Q: What does DFT-r2SCAN give for orthorhombic MgHgAs8 (space group C2221, orthorhombic)?
A: The volume is 24 Å³/atom.

Q: What does DFT-r2SCAN give for monoclinic Pb3NiNb3SbO13 (space group Cc, monoclinic)?
A: The volume is 14 Å³/atom.

Q: What does DFT-r2SCAN give for tetragonal ZnSe (space group P42/mnm, tetragonal)?
A: The volume is 24 Å³/atom.
As measured, ZnSe (F-43m) has a volume of 22.76 Å³/atom (diffraction).

Q: What does DFT-r2SCAN give for pyrochlore Tb2Hf2O7?
A: The volume is 13 Å³/atom.